DFT results

crystal & symmetry & case & functional & result & observed \\
\hline
SrAlSi & P6$_{3}$/mmc, hexagonal & - & r²SCAN & DOS(E$_{F}$) 0.40 per eV per atom & - \\
PbAl$_{2}$S$_{4}$ & Cccm, orthorhombic & - & r²SCAN & m$_{e}$*[001] 0.49 mₑ; m$_{e}$* along b 0.51 mₑ; m$_{e}$*[100] 5.4 mₑ & - \\
wurtzite lithium bromide & - & - & HSE06 & calculated smallest direct gap 6.15 eV; calculated band gap with SOC 5.99 eV; calculated minimum direct band gap with spin-orbit coupling 5.99 eV & LiBr (Fm-3m): band gap = 7.6 eV; LiBr (NaCl structure, Fm-3m): band gap = 7.95 eV \\
OsSi4As4 & P1 & - & r²SCAN & ΔE(VB1–VB2) 0.22 eV & - \\
LiBaPuS3 & Cmcm & - & r²SCAN & per-atom electron population of the occupied Ba(5p) states 6.0; occupied Ba 5p band centre relative to the VBM -13.48 eV; per-atom electron population of the occupied Pu(6d) states 2.1; per-atom electron population of the occupied Pu(5f) states 5.3; occupied Pu 5f band centre relative to the VBM -0.73 eV; per-atom electron population of the occupied S(3p) states 5.0 & - \\
Ti$_{3}$NbAu$_{2}$C$_{2}$ & P3m1, trigonal & - & r²SCAN & bulk resistivity times mean free path along the axis where the product is largest 17.5 ×10⁻¹⁶ Ω m² & - \\
NbMnSn$_{4}$ & P6$_{2}$22, hexagonal & - & r²SCAN & per-atom electron population of the occupied Sn(5p) states 2.6; tin 5p band centre (filled states only, Fermi level at zero) -3.13 eV & - \\
LaPuCd2Sb2O2 & P4mm & 121Sb Mössbauer spectrum & r²SCAN & average Mössbauer isomer shift (IS) referenced to InSb 0.23 mm/s & - \\
NbFeOsAl & F$\bar{4}$3m, cubic & - & r²SCAN & ⟨q$_{Bader}$⟩(Nb) 1.29 e; ⟨q$_{Bader}$⟩(Fe) -0.57 e; ⟨q$_{Bader}$⟩(Os) -2.69 e; ⟨q$_{Bader}$⟩(Al) 1.97 e & - \\
Hg$_{2}$(HF$_{2}$)F$_{3}$ & Cmcm, orthorhombic & - & r²SCAN shifted to the HSE06 gap & E$_{onset}$ (direct absorption, α = 1/μm) 3.53 eV; calculated excess of the optical onset over the energy gap 0.69 eV; E$_{onset}$ (direct absorption, α = 10/μm) 4.79 eV; optical absorption coefficient for vertical transitions at a wavelength of 589 nm 0.00 per μm; ideal solar conversion efficiency of a 0.5 micron thick PV cell without phonon-assisted absorption 0.8 % & - \\
Zr$_{3}$Cu$_{4}$Si$_{4}$ & Immm, orthorhombic & - & r²SCAN & 4d-projected local density of states at the Fermi level per eV per zirconium atom 1.09; 3d-projected local density of states at the Fermi level per eV per copper atom 0.10; 3p-projected local density of states at the Fermi level per eV per silicon atom 0.13 & - \\
Sc$_{6}$SiTe$_{5}$ & C2/m, monoclinic & - & r²SCAN & elastic tensor component C$_{46}$ 10.4 GPa & - \\
titanium(IV) hydrogen phosphate (Ti(H$_{2}$PO$_{4}$)(PO$_{4}$)) & P2$_{1}$/c, monoclinic & - & r²SCAN+rVV10 shifted to the HSE06 gap & n$_{∞}$ 1.73; ε$_{inf}$ 3.00; index of refraction at 589 nm 1.77; double refraction at long wavelengths 0.055; double refraction for 589 nm light 0.063; Abbe's number 28 & - \\
Sr$_{2}$YZrAs$_{4}$ & P2/m, monoclinic & - & r²SCAN+rVV10 & elastic tensor component C$_{11}$ 112 GPa; elastic tensor component C$_{12}$ 35.4 GPa; elastic tensor component C$_{13}$ 50.5 GPa; elastic tensor component C$_{22}$ 112 GPa; elastic tensor component C$_{23}$ 50.1 GPa; elastic tensor component C$_{33}$ 106 GPa & - \\
Cs$_{4}$Tc$_{6}$Se$_{13}$ & C2/c, monoclinic & - & r²SCAN+rVV10 & nearest-neighbour spacing d(Se–Se) 2.39 angstrom; shortest Tc–Se distance 2.48 angstrom; shortest Cs–Se distance 3.39 angstrom & - \\
U(C2O4)2·2H2O & C2/c & - & HSE06 & calculated E$_{gap}$ 3.17 eV & - \\
BiCd$_{3}$GaO$_{6}$ & R3m, rhombohedral & - & r²SCAN & per-atom electron population of the occupied Ga(4s) states 0.6; occupied Ga 4s band centre relative to the VBM -6.22 eV; per-atom electron population of the occupied Ga(4p) states 0.8; occupied Ga 4p band centre relative to the VBM -4.16 eV; per-atom electron population of the occupied O(2p) states 5.2; occupied O 2p band centre relative to the VBM -3.02 eV & - \\
MnCr$_{2}$GeTe$_{6}$ & R3, rhombohedral & - & r²SCAN+rVV10 & average volume of manganese atoms by Bader partitioning 12.8 Å^3; average volume of chromium atoms by Bader partitioning 12.7 Å^3; average volume of germanium atoms by Bader partitioning 18.4 Å^3; average volume of tellurium atoms by Bader partitioning 34.3 Å^3 & - \\
CoRhGe2 & Pmc21 & - & r²SCAN & formation energy -0.31 eV atom⁻¹ & - \\
Pd$_{12}$PtSn$_{3}$ & P4/mmm, tetragonal & - & r²SCAN & unscreened Drude plasma frequency ħω_p 2.58 eV; lowest bare plasma energy over all polarisations 2.14 eV; localized surface plasmon resonance quality factor −ε$_{1}$/ε$_{2}$ at 633 nm 0.31; fraction of incident sunlight absorbed by an opaque specimen 34 %; daylight transmission at 10 nm thickness 19 %; spectral extent of optical hyperbolicity 0.00 eV & - \\
MgNiIr$_{2}$ & C2/m, monoclinic & - & r²SCAN & average spin moment m$_{s}$ per Ni site including the moments it induces 1.06 μ_B & - \\
La$_{4}$Sn$_{2}$N & I4/mmm, tetragonal & recoil-free γ-ray resonance absorption by tin-119 & r²SCAN & Sn Mössbauer shift δ (w.r.t. CaSnO$_{3}$ or SnO$_{2}$) 1.84 mm/s; Mössbauer quadrupole splitting of tin 0.50 mm/s; principal component of the electric field gradient at the tin site -6.09 ×10²¹ V/m²; EFG asymmetry parameter η at the Sn site 0.00 & - \\
SrBi(BO$_{3}$)$_{2}$ & C2/c, monoclinic & - & r²SCAN & per-atom electron population of the occupied Bi(6s) states 1.6; bismuth 6s band centre (filled states only, Fermi level at zero) -8.92 eV; per-atom electron population of the occupied Bi(6p) states 1.2; bismuth 6p band centre (filled states only, Fermi level at zero) -5.45 eV; per-atom electron population of the occupied B(2p) states 1.0; boron 2p band centre (filled states only, Fermi level at zero) -5.15 eV & - \\
Ca2CrTiO6 & P21/c & - & r²SCAN+U & electron DOS effective mass 9.4 mₑ; effective conduction band density of states (300 K) 7.2e+20 cm⁻³; separation between the lowest conduction band and the next one of the same spin 0.00 eV; E$_{CBM}$(opposite spin) − E$_{CBM}$ 1.16 eV; hole effective mass m$_{h}$* 4.7 mₑ; m$_{dh}$* 6.8 mₑ & - \\
SrCrF$_{5}$ & P2$_{1}$/c, monoclinic & - & r²SCAN+U & electron DOS effective mass 7.6 mₑ; effective conduction band density of states (300 K) 5.2e+20 cm⁻³; separation between the lowest conduction band and the next one of the same spin 0.00 eV; m$_{dh}$* 28 mₑ; effective density of states for holes at T = 300 K 3.7e+21 cm⁻³; energy separation to the next valence band of the same spin 0.00 eV & - \\
CrAsO4 & I41md & - & r²SCAN+U & per-atom electron population of the occupied Cr(3d) states 4.0; occupied Cr 3d band centre relative to the VBM -2.56 eV; per-atom electron population of the occupied As(4s) states 0.7; occupied As 4s band centre relative to the VBM -10.86 eV; per-atom electron population of the occupied As(4p) states 1.2; occupied As 4p band centre relative to the VBM -7.03 eV & - \\
Mn$_{2}$PuS$_{4}$ & Cmcm, orthorhombic & - & HSE06 & calculated E$_{gap}$ 0.00 eV & - \\
Zr$_{4}$PdC$_{2}$ & Cmcm, orthorhombic & - & r²SCAN & shortest Zr–C distance 2.30 angstrom; shortest Zr–Pd distance 2.65 angstrom & - \\
YRh$_{2}$Pd$_{3}$ & Cmmm, orthorhombic & - & r²SCAN & imaginary part of the interband dielectric function at 0.5 eV 85; imaginary part of the interband dielectric function at 0.75 eV 55; imaginary part of the interband dielectric function at 1 eV 44; imaginary part of the interband dielectric function at 1.25 eV 36; imaginary part of the interband dielectric function at 1.5 eV 29; imaginary part of the interband dielectric function at 2 eV 22 & - \\
YMg4Ni2 & P42/mnm & - & r²SCAN & principal component of the electric field gradient at the yttrium site -4.00 ×10²¹ V/m²; EFG asymmetry parameter η at the Y site 0.28; principal component of the electric field gradient at the magnesium site 1.14 ×10²¹ V/m²; EFG asymmetry parameter η at the Mg site 0.18; Mg quadrupolar coupling constant C$_{Q}$ (absolute value) 5.51 MHz; maximum magnesium nuclear quadrupole resonance (NQR) frequency 1.64 MHz & - \\
Cs3TeO4F & P-43m & - & r²SCAN+rVV10 & ΔE(VB1–VB2) 0.00 eV & - \\
Sc2FeRh5B2 & P4/mbm & - & r²SCAN & bulk resistivity times mean free path along the axis where the product is largest 56.0 ×10⁻¹⁶ Ω m²; current spin polarization 44 % & - \\